trigonal CdMg5S5Se (P3m1, trigonal)
functional: HSE06
calculated direct band gap: 3.283 eV
hole conductivity effective mass (directional harmonic mean): 0.702 m0

K4H3F (I4/mmm), at 3 GPa
functional: WC
calculated direct band gap: 3.529 eV

monoclinic K2ThPbSeS3 (Pm, monoclinic)
functional: HSE06
calculated direct band gap: 2.750 eV

TiGeO4 (Cmmm), -0.75% uniaxial strain along [001]
functional: HSE06
calculated direct band gap: 2.901 eV

tetragonal CsAgCaH4 (I4mm, tetragonal)
functional: mTASK
calculated direct band gap: 3.638 eV

orthorhombic Pb3Sn2Se2Te3 (Imm2, orthorhombic)
functional: HSE06
calculated direct band gap: 0.441 eV

triclinic Ga2Al2TeS3Se2 (P1, triclinic)
functional: evGW@r²SCAN
calculated direct band gap: 3.703 eV

orthorhombic Cs2InAs (Amm2, orthorhombic)
functional: PBE0-1/3
calculated direct band gap: 1.685 eV

tetragonal BeZnTe2 (P-4m2, tetragonal)
functional: GW (G₀W₀@r²SCAN)
calculated direct band gap: 3.014 eV

monoclinic Cd2HfO4 (C2/m, monoclinic)
functional: HISS+SOC
calculated direct band gap: 4.189 eV

monoclinic CuAgB2S2Se2 (C2, monoclinic), (010) plane strained biaxially by -1.6%
functional: HISS
calculated direct band gap: 3.309 eV

orthorhombic ordered Zn0.25Hg0.75S (Amm2, orthorhombic)
functional: HSE06
calculated direct band gap: 0.889 eV

stannite Cu2CdSiTe4, -3% strain along [100], no Poisson relaxation
functional: sX-LDA
calculated direct band gap: 1.341 eV

cubic ordered In0.875Al0.125P (F-43m, cubic)
functional: M06-HF
calculated direct band gap: 6.013 eV

orthorhombic SrCd4Se2S3 (Immm, orthorhombic)
functional: evGW0@PBEsol
calculated direct band gap: 1.243 eV

monoclinic magnesium tungstate (C2/c, monoclinic)
functional: HSE12
calculated direct band gap: 5.811 eV
measured: MgWO4 (wolframite, monoclinic, P2/c): band gap 4.06 eV

CsRbAuBr (F-43m)
functional: r²SCAN+D3(BJ)
calculated direct band gap: 3.641 eV

tetragonal magnesium oxide (I4/m, tetragonal)
functional: r2SCAN
calculated direct band gap: 3.983 eV
measured: MgO (Fm-3m): band gap 8.0 eV (probably optical gap)

orthorhombic CsYZnSe3 (Cmcm, orthorhombic)
functional: r2SCAN
calculated direct band gap: 2.645 eV
measured: optical gap 2.29 eV (orthorhombic, (001) face)

rhombohedral K3MoO3F3 (R3, rhombohedral)
functional: PBEsol
calculated direct band gap: 4.056 eV

orthorhombic RbBeCl3 (Cmc21, orthorhombic), +2.4% strain along [001], no Poisson relaxation
functional: HSE06
calculated direct band gap: 6.737 eV

rhombohedral Mg2AlGa3O8 (R-3m, rhombohedral), [11-20]–[1-100] shear strain: +4.5%
functional: r²SCAN+D4
calculated direct band gap: 4.298 eV

rhombohedral Cs2SeN2 (R-3m, rhombohedral)
functional: HSE06
calculated direct band gap: 2.337 eV

indium phosphide, (110) plane strained biaxially by -1.5%
functional: LDA
calculated direct band gap: 0.396 eV
measured: unstrained InP (F-43m): band gap 1.42 eV

rhombohedral bismuth ferrite, uniaxial [0001] strain of -0.5%
functional: DD-PBE0
calculated direct band gap: 2.051 eV
largest local magnetic moment (spin contribution): 3.887 μB
measured: unstrained BiFeO3 (rhombohedrally distorted perovskite, R3c): ordered moment 4.11 μB (single crystal, for Fe)

rhombohedral rubidium hafnium chloride (R-3, rhombohedral)
functional: HSE06
calculated direct band gap: 5.548 eV

stannite Cu2ZnGeS4 (I-42m)
functional: M05-2X
calculated direct band gap: 4.462 eV
measured: band gap 2.25 eV (stannite, 300 K, direct)

tetragonal Cs2MgSiTe4 (I-42m, tetragonal)
functional: rMS-RPBEl
calculated direct band gap: 2.225 eV

monoclinic zinc tungstate (P2/c, monoclinic), uniaxial [010] strain of +2%
functional: LDA
calculated direct band gap: 2.684 eV

monoclinic Tl3TeBr (C2/m, monoclinic)
functional: r²SCAN+SOC
calculated direct band gap: 0.988 eV

trigonal Pb5SnS4Se2 (P-3m1, trigonal)
functional: HISS
calculated direct band gap: 0.717 eV

orthorhombic CdPb3S2Se2 (Pmm2, orthorhombic)
functional: HSE06
calculated direct band gap: 0.668 eV